## cesium hexafluorotitanate (Cs₂TiF₆) (space group P3̄m1)
PBEsol results
crystallographic density D_x: 4.339 g/cm3
mean NN distance: 2.153 Å
a-axis lattice constant: 6.150 Å
c lattice constant: 4.996 Å
average Ti-site bond length (6 nearest neighbors): 1.878 Å
experiment: density 4.1 g/cm³, a = 6.213, c = 5.004 Å (295 K, X-ray diffraction)

## Au₂BiSbS₄ (space group Cc)
PBE results
a-axis lattice constant: 18.83 Å
unit-cell edge length b: 4.214 Å
c lattice constant: 14.26 Å
crystallographic density D_x: 5.209 g/cm3
mean NN distance: 2.395 Å
angle between the a and c axes of the conventional cell: 106.0 degrees

## Re₂OsB₂ (space group P4/mbm)
r²SCAN results
electronic DOS in a window of about ±0.2 eV centered on the Fermi energy: 0.523 states/eV per atom

## TaWCSi (space group R3m), -1% biaxial strain in the (0001) plane
PBE results
out-of-plane strain normal to (0001): 1.195 %

## Ga₃AlN₄ (space group Cm), Cm order with 42% unlike pairs
PBE0@PBE results
calculated band-gap energy: 4.00 eV
experiment: Al0.25Ga0.75N (alloy): optical gap 4.2 eV (film, nanostructure, 10 K, approximate absorption edge, waveguide layer in GaN quantum dot heterostructure, photoluminescence excitation)

## CaYNH₂ (space group P6̄m2), on the lattice of CaScNH2
rev-vdW-DF2 results
electronic DOS in a window of about ±0.2 eV centered on the Fermi energy: 0.416 states/eV per atom

## nickel (Ni) (space group Im3̄m)
LDA results
V/N: 10.2 A^3/atom
experiment: Ni (Fm-3m): volume 10.94 Å³/atom (diffraction)

## Sn₃SSeTe (space group I4mm), +2% biaxial strain in the (100) plane, other dimensions held
PBEsol results
mean NN distance: 2.839 Å
shortest Se–neighbor distance in the first coordination shell: 2.785 Å
distance from selenium to the furthest atom in its first coordination sphere: 3.589 Å

## La2AgAl (space group P4/mmm), at 6 GPa
PBEsol results
mean carrier speed at the Fermi energy: 3.535 10⁵ m/s

## CsCl-type rhodium aluminide, at 10 GPa
rSCAN results
electronic DOS in a window of about ±0.2 eV centered on the Fermi energy: 0.231 states/eV per atom
mean carrier speed at the Fermi energy: 6.394 10⁵ m/s

## NbTa3Si4 (space group Pmmm), at 20 GPa
r²SCAN results
electronic DOS in a window of about ±0.2 eV centered on the Fermi energy: 0.367 states/eV per atom

## W7Mo (space group P-4m2), +3% uniaxial strain along [110]
optB88-vdW results
calculated band-gap energy: 0.00 eV

## MnZnTiO4 (space group Imma)
PW91 results
electronic DOS in a window of about ±0.4 eV centered on the Fermi energy: 0.349 states/eV per atom
spin polarization near E_F: 40.58 %
maximum local spin moment: 4.185 μ_B

## AuLi₂AsS₄ (space group P4̄2m)
WC results
frequency of the lowest Γ-point optical mode (negative values denote imaginary frequencies): 12.38 cm-1

## yttrium chloride (YCl₃) (space group P6₃/m), -2.4% uniaxial strain along [0001], other dimensions held
HSE06@PBE results
calculated direct band gap: 5.336 eV

## Fe₅Co₃Ni₂ (space group P4/mmm)
WC results
net magnetic moment μ: 1.99 μB/atom

## ZrGe5N8 (space group R-3m)
LDA results
electron band mass: 0.23 m_e

## Ba₂PbHf₃O₉ (space group P4/mmm)
PBE results
V/N: 14.7 A^3/atom

## cubic SRO
PBE results
net magnetic moment μ: 0.33 μB/atom
experiment: SrRuO3 (perovskite): saturation moment per atom 0.32 μB (approximate, ground state)

## CsRbGe2Br6 (space group P4/mmm), on the lattice of CsRbSn2Br6
vdW-DF-cx results
directional harmonic mean hole mass ⟨1/m_h*⟩⁻¹: 0.183 m_e

## 19H-silicon carbide (space group P3m1), +2.25% biaxial strain in the (11-20) plane
r²SCAN results
electron band mass: 0.42 m_e
experiment: unstrained SiC (phase not stated): electron mass 0.6 m_e (mean value)

## CrWN₂ (space group P3̄m1), -1% uniaxial strain along [0001]
PBEsol results
remark: doubtful
avg. transverse strain ε_T: 0.267 %

## Nb₃WO₈ (space group Immm)
PET-OMat-S (machine-learned potential) results
remark: without LO-TO splitting
highest Γ-point phonon frequency: 684 cm-1

## WZrSe₄ (space group P3m1)
rev-vdW-DF2 results
enthalpy of formation: -0.75 eV atom⁻¹